crystal  space group  case  measured  functional  remark  result
Mg$_{2}$CuGaSe$_{4}$  I$\bar{4}$2m, No. 121  -  -  PET-OMat-S (machine-learned potential)  without LO-TO splitting  top zone-centre optical mode 291 cm⁻¹
Mg$_{3}$Y$_{6}$CuNi$_{2}$  Cmmm, No. 65  -  -  r2SCAN  -  average volume per atom 23.9 Å3/atom
CsRbAgSb  P21/m  -  -  SevenNet-0+D3(BJ) (machine-learned potential)  doubtful: it relaxed to a cell whose proportions differ from the given one's by over 8%  average volume per atom 38.4 Å3/atom
Zn$_{2}$Ge$_{2}$P$_{3}$Sb  C2, No. 5  uniaxially strained by -2.4% along [010]  -  PET-MAD-S 1.6 (machine-learned potential)  -  average volume per atom 21.6 Å3/atom
WPd2Ag  P4/mmm  +1.5% biaxial strain in the (001) plane  -  MACE-MPA-0 (machine-learned potential)  -  average volume per atom 16.3 Å3/atom
FrAu$_{2}$CuS$_{2}$  C2/m, No. 12  -  -  PBEsol+SOC  -  calculated energy band gap 1.24 eV
CuF3  P6322  -  -  BLYP+D3(BJ)  -  average volume per atom 11.1 Å3/atom
YSc$_{2}$GaN$_{4}$  Cmmm, No. 65  -0.8% equibiaxial strain in (001)  -  LDA  -  calculated direct band gap 0.336 eV
MgZnSe$_{2}$  Pmn2$_{1}$, No. 31  -  -  SCAN+rVV10  -  average electron effective mass 0.15 m₀
HfTaWMo  Pmmm, No. 47  -  -  PBEsol  -  B$_{0}$ 214 GPa
Mo  -  uniaxially strained by +1.5% along [001]  unstrained Mo (Im-3m): resistivity 5.2 μΩ cm (bulk)  r2SCAN  -  intrinsic resistivity at 300 K 5.6 μΩ·cm
scheelite-type AgReO$_{4}$  -  -  highest zone-centre phonon 943 cm⁻¹ (powder, Raman)  PBEsol  without LO-TO splitting  top zone-centre optical mode 913 cm⁻¹
V$_{2}$Ru  P$\bar{3}$m1, No. 164  -  -  PET-OMat-S (machine-learned potential)  -  heat of formation -0.30 eV per atom
BaPb3S4  Cmmm  +0.8% uniaxial strain along [010]  -  r2SCAN  without LO-TO splitting  top zone-centre optical mode 250 cm⁻¹
Y2ScInN4  P4/mmm  -  -  vdW-DF3-opt1  -  heat of formation -1.46 eV per atom
Ca$_{2}$ZnNSb  P4/mmm, No. 123  -  -  SCAN  -  average DOS within approximately ±0.2 eV of the Fermi level 0.104 states/eV per atom